- yttrium copper sulfide YCuS₂ (Pnma): r²SCAN cell volume per atom 20.7 Å^3/atom; vs measured: volume 21.06 Å³/atom (diffraction)
- Sr₅LaAlHf₃Ge₂O₁₈ (C2): r²SCAN crystal density 7.09 g/cm3, formation energy ΔE_cp relative to the most competing phases 21 meV per atom, E_coh 6.40 eV atom⁻¹